Ge₃Si₅ (P3m1, no. 156), -3% biaxial strain in the (0001) plane / HSE / calculated electronic band gap 0.65 eV
AlInN₂ (Pna2₁, no. 33) / GGA-PBEsol / calculated electronic band gap 1.59 eV; vs observed: Al0.5In0.5N (alloy, wurtzite, P63mc): optical gap 2.56 eV (film, sputtered on sapphire, degenerate n-type 10^20-10^21 cm-3, Burstein-Moss shifted)
GaBPAs (P3m1, no. 156) / LDA / calculated electronic band gap 0.00 eV
Zn₂SrSb₂ (P-4m2, no. 115) / GGA-PBE / calculated electronic band gap 0.00 eV; vs observed: Zn2SrSb2 (P-3m1): band gap 0.27 eV (polycrystal, thermal gap from the Seebeck maximum)
TaW4 (Fmmm) / WC / calculated electronic band gap 0.00 eV
GeSiN₂O (Cm, no. 8), +1% uniaxial strain along [010] / HSE06@PBE / calculated electronic band gap 4.86 eV
Hg₄PbS₅ (Imm2, no. 44), +2% biaxial strain in the (100) plane / LDA / calculated electronic band gap 1.04 eV
GeSiS₄ (I-4, no. 82), +1.5% uniaxial strain along [001] / PBE0@PBE / calculated electronic band gap 4.10 eV
AlGa₃P₄ (Cm, no. 8), +2% biaxial strain in the (010) plane, other dimensions held / HSE06@PBE / calculated electronic band gap 2.21 eV
pyrite-type MgTe2 (Pa-3), +3% biaxial strain in the (111) plane / HSE06@PBE / calculated electronic band gap 1.78 eV
columbite titania, +1% uniaxial strain along [001] / vdW-DF-C09 / calculated electronic band gap 2.59 eV; vs observed: TiO2 (Pbcn): band gap 3.18 eV (powder, nanostructure, valence-loss EELS and UV-VIS diffuse reflectance)
LiNbO3 (P4/mbm) / GGA-PBE / calculated electronic band gap 1.76 eV; vs observed: LiNbO3 (R3c): optical gap 3.68 eV (direct, stoichiometric composition)
W₂Si₃C₅ (I-4m2, no. 119), -3% biaxial strain in the (001) plane, other dimensions held / GGA-PBEsol / calculated electronic band gap 0.00 eV
Ba2TiPbO6 (Amm2) / r²SCAN / calculated electronic band gap 1.01 eV
bismuth sodium titanate (R3, no. 146), +1.6% uniaxial strain along [0001], other dimensions held / HSE / calculated electronic band gap 4.12 eV; vs observed: unstrained Bi0.5Na0.5TiO3 (rhombohedral perovskite, R3c): band gap 3.3 eV
Si₂GeSn (P-4m2, no. 115), -3% uniaxial strain along [001] / HSE06@PBE / calculated electronic band gap 0.55 eV
PdTiZr₂Si₄ (Pm, no. 6), +1.5% uniaxial strain along [001] / AM05 / calculated electronic band gap 0.00 eV
VNb₄ZrN₆ (P3m1, no. 156), at 8 GPa / LDA / calculated electronic band gap 0.00 eV
tungsten(VI) oxide (Pm-3m, no. 221), -1.5% uniaxial strain along [111] / GGA-PBE / calculated electronic band gap 0.65 eV; vs observed: unstrained WO3 (phase not stated): band gap 2.8 eV (orthorhombic)
sphalerite zinc(II) selenide / GW (G₀W₀@PBE) / calculated electronic band gap 2.11 eV; vs observed: band gap 2.71 eV (zincblende, 300 K)
barium aluminum tantalate (Amm2, no. 38), on the lattice of Ba2ScTaO6 / GGA-PBE / calculated electronic band gap 1.58 eV
Eu2ZnAl3 (R-3m) / GGA-PBEsol / calculated electronic band gap 0.00 eV
AsSbSeTe2, sheet / HSE / calculated electronic band gap 0.64 eV
MoSiC₂ (P3m1, no. 156) / GGA-PBE / calculated electronic band gap 0.00 eV
HfTi₂BaO₆ (P4/mmm, no. 123) / HSEsol / calculated electronic band gap 0.00 eV
Mg₄CaBaAs₄ (P2/m, no. 10), -2.4% biaxial strain in the (001) plane / HSE06@PBE / calculated electronic band gap 1.55 eV
defect chalcopyrite cadmium gallium telluride, +1.5% uniaxial strain along [001], other dimensions held / HSE06@PBE / calculated electronic band gap 1.62 eV
hexagonal lanthanum(III) chloride / HSE / calculated electronic band gap 5.65 eV; vs observed: band gap 7.0 eV
HfTiN2 (P4/mmm), +2.4% shear strain between [100] and [001] / r²SCAN / calculated electronic band gap 0.00 eV
CoNiSn2 (Pmm2), +1.2% uniaxial strain along [100] / LDA / calculated electronic band gap 0.00 eV
GaAlIn₂As₄ (Pm, no. 6) / HSE / calculated electronic band gap 0.77 eV
cubic SrZrO3 (Pm-3m) / B3LYP / calculated electronic band gap 5.14 eV